Calculated properties

Substitutional fluorine on the oxygen site (site 1 of 2) in Cs3TaO8 (I-42m) (1 out of 16) was studied in PBE0@PBE, where its calculated ε(lowest unoccupied) − ε(highest occupied) equals 3.381 eV, its M_tot per cell equals 1 Bohr magnetons and its maximum local spin moment equals 0.297 Bohr magnetons. Si6Sn3GeC2 (P3) was studied in GGA-PBEsol, where its lattice parameter a equals 6.517 Å and its c-axis lattice parameter equals 6.242 Å. The neutral sodium vacancy in Na2Sb4O11 (R-3c) (34-atom supercell) was studied in r²SCAN, where its M_tot per cell equals 1.007 Bohr magnetons and its maximum local spin moment equals 0.126 Bohr magnetons. Sb substituting for Te (site 3 of 3) in Mo4S3Se2Te3 (Cm) (1 in 6) was studied in optB88-vdW (remark: doubtful: it includes the strain energy of another functional's geometry), where its substitutional energy equals 1.0 eV. The (110) surface of NbFeZn2 (P4/mmm) (7.7 Å film) was studied in BLYP, where its calculated VBM–CBM gap equals 0.0 eV. a (0001)-oriented alpha-quartz BeF2 surface (P3121) (7.0 Å thin film) was studied in SevenNet-l3i5+D3(BJ) (machine-learned potential), where its surface energy equals 1.0 J m⁻². Within rev-vdW-DF2, substitutional tin on the aluminum site in Ge2SbAlTe5 (P3m1) (1 out of 4) is found to have a calculated ε(lowest unoccupied) − ε(highest occupied) of 0.000 eV. A sheet of α-GeSe (Pnma) (1 layer) was studied in HSE, where its calculated Eg^dir equals 1.591 eV. In experiments on GeSe (Pnma), the smallest direct gap is 1.52 eV (nanostructure, 4 layers, diffuse reflectance). Within GGA-PBEsol, HfTiV2O8 (C222) is found to have a density ρ of 5.453 g/cm3, an average nearest-neighbor distance of 1.917 Å, a lattice parameter a of 5.349 Å, a unit cell dimension b of 9.699 Å, a c-axis lattice parameter of 5.355 Å and an average distance from Ti to its 6 nearest neighbors of 1.957 Å. Within MACE-MPA-0 (machine-learned potential), a neutral Au-on-S antisite in Au2S (Pn-3m) (24-atom cell, Au-rich) is found to have an E_f of 3.4 eV. MoP4 (C2/c) was studied in GGA-PBE, where its volume per atom equals 16 Å^3/atom. a (10-10)-oriented α-Sc surface (5.7 Å thin film) was studied in GGA-PBE (remark: doubtful: it includes the strain energy of another functional's geometry), where its surface energy equals 1.1 J m⁻². Within SCAN, HfWO4 (Pc) is found to have a N(E) within ~0.4 eV of EF of 0.325 states/eV per atom. Within r²SCAN, the neutral zirconium vacancy in Ba2ZrTiO6 (Fm-3m) (relative to the pure elements, supercell of 40 atoms) is found to have an E_f of 16.6 eV. Within GGA-PBEsol, the (100) surface of Ga2PAs (P-4m2) (9.8 Å film) is found to have a surface energy of 0.8 J m⁻². A sheet of Cd3ZnCl8 (C2/m) (2 layers) was studied in PBE+D3(BJ), where its IP equals 7.9 eV. Within GGA-PBEsol, a (111)-oriented L12 PtNi3 surface (10.6 Å thin film) (remark: doubtful: it includes the strain energy of another functional's geometry) is found to have a surface energy of 2.2 J m⁻². Neutral antisite gallium on the phosphorus sublattice in Ga2PSb (R3m) (relative to the pure elements, supercell of 28 atoms) was studied in MACE-MPA-0 (machine-learned potential), where its E_f equals 0.9 eV. A 2D sheet of Mo3Se5Te (Cm) (2-layer stack) was studied in rev-vdW-DF2 (remark: doubtful), where its IP equals 5.0 eV. Within HSE06@PBE, a (010) film of Ga2AlP3 (about 12 Å thick ({110} on the underlying cubic axes), with Sb for the outermost P) is found to have an electron affinity χ of 3.9 eV. Within GGA-PBE, the (110) surface of cubic BAs (F-43m) (15.2 Å film) is found to have an IP of 5.1 eV. Au2O3 (Fdd2) was studied in GGA-PBE (remark: doubtful), where its lattice parameter a equals 10.59 Å and its unit cell dimension b equals 12.97 Å. In the lab, it shows a = 10.52, b = 12.827, c = 3.838 Å (diffraction, on the paper's own axes). Within r²SCAN, a (11-20)-oriented HfNbCN surface (R3m) (8.0 Å thin film) is found to have a N(E) within ~0.2 eV of EF of 0.372 states/eV per atom. Within vdW-DF-cx, LaYTaNbO8 (C2) (remark: doubtful: it includes the strain energy of another functional's geometry) is found to have an E_form of -3.4 eV per atom.